First-principles data

With r2SCAN meta-GGA, we obtain for tetragonal Mn₂B a volume of 9.2 Å³/atom. Measurements on it find a volume of 9.29 Å³/atom (diffraction).
Calculations on PbLa₄Ti₄O₁₅ (No. 165) with GGA-PBEsol yield a volume of 12.1 Å³/atom.
With r2SCAN+U, we obtain for Cr2P2O7 (C2/c) a volume of 12.1 Å³/atom.
With r2SCAN meta-GGA, we obtain for orthorhombic perovskite SrNbO₃ a volume of 13.1 Å³/atom. In the lab, it shows a volume of 13.07 Å³/atom (diffraction).
Calculations on ordered Na₀.₅Li₀.₅N₃ (No. 62) with r2SCAN+rVV10 yield a volume of 13.0 Å³/atom.
Calculations on KN₃H (No. 1) with HSE06 hybrid DFT yield a volume of 17.7 Å³/atom.
Calculations on Cu₂ZnO₄ (No. 141) with r2SCAN+U yield a volume of 10.9 Å³/atom.
Calculations on V₂MnCo₂NiSb₃ (No. 44) with r2SCAN meta-GGA yield a volume of 16.5 Å³/atom.
With r2SCAN meta-GGA, we obtain for NaCa₂C₆S₂ (No. 156) a volume of 15.4 Å³/atom.
With r2SCAN meta-GGA, we obtain for NbTc₄Si₃ (No. 140) a volume of 13.7 Å³/atom.
Calculations on B1 CaSe with r2SCAN meta-GGA yield a volume of 26.1 Å³/atom.
Calculations on SiO₂ (No. 15) with GGA-PBEsol yield a volume of 12.1 Å³/atom. Experimentally, SiO2 (P3221) has a volume of 13.03 Å³/atom (diffraction).
With r2SCAN+U, we obtain for BiCrO₃ (No. 161) a volume of 12.0 Å³/atom. Experimentally, BiCrO3 (C2/c) has a volume of 11.77 Å³/atom (50 K, diffraction).
With r2SCAN meta-GGA, we obtain for La₃AlCrTe₇ (No. 173) a volume of 32.1 Å³/atom.
With r2SCAN+rVV10, we obtain for RbGaTe₂ (No. 12) a volume of 36.5 Å³/atom.
Calculations on MnTiSe₂ (No. 187) with r2SCAN meta-GGA yield a volume of 18.6 Å³/atom.